| Compound | Symmetry | System | expt. | Method | Remark | Result |
|---|---|---|---|---|---|---|
| Zr<sub>6</sub>PdSe<sub>2</sub> | P-62m | under 15 GPa pressure | - | r²SCAN | - | lattice constant a 7.293 Å; lattice constant c 3.570 Å; density 8.196 g/cm³; mean distance to the nearest neighbour 2.706 Å; shortest distance from Pd to its first shell of neighbours 2.598 Å; longest distance from Pd to its first shell of neighbours 2.598 Å |
| Ti<sub>4</sub>AuAsP<sub>2</sub> | P-6m2 | - | - | PBEsol | - | volume 16 Å³ per atom |
| Cr<sub>3</sub>Rh<sub>4</sub> | I4/mmm | - | - | LAK | doubtful: it includes the strain energy of another functional's geometry | formation energy 0.3 eV per atom |
| N<sub>2</sub>S<sub>7</sub> | P-1 | - | - | r2SCAN+D3(BJ) | - | calculated band gap 2.1 eV |
| HfSeH<sub>2</sub> | R3m | - | - | RS-DDH | - | calculated smallest direct gap 1.114 eV |
| ordered Hf<sub>0.5</sub>Ti<sub>0.5</sub>S<sub>0.5</sub>SeTe<sub>0.5</sub> | Pm | - | - | LDA | doubtful: the cell's symmetry or starting geometry may have kept it from a lower structure | density of states within about 0.2 eV of the Fermi level 0.250 states/eV per atom |
| NbNi<sub>3</sub> | P2<sub>1</sub>/m | - | NbNi3 (Pmmn): volume = 12.32 Å³/atom (diffraction) | PBEsol | - | volume 12 Å³ per atom |
| Bi<sub>2</sub>AlS<sub>4</sub>I | C2/m | - | - | BLYP | doubtful | hole mass (harmonic mean over directions) 0.896 m_e |
| Pb<sub>2</sub>ZrO<sub>2</sub>Se<sub>2</sub> | I4/mmm | - | - | HSE06 | - | calculated band gap 1.8 eV |
| YAu2SnAl | P4/nmm | - | - | MS-B86bl | - | formation energy -0.7 eV per atom |
| Hf<sub>4</sub>Mo<sub>3</sub> | C2/m | - | - | PBEsol | - | density of states within about 0.2 eV of the Fermi level 1.121 states/eV per atom |
| ordered Hg<sub>0.6</sub>Zn<sub>0.4</sub>S | I-4m2 | uniaxially strained by -0.5% along [001] | - | r²SCAN | - | calculated band gap 0.6 eV |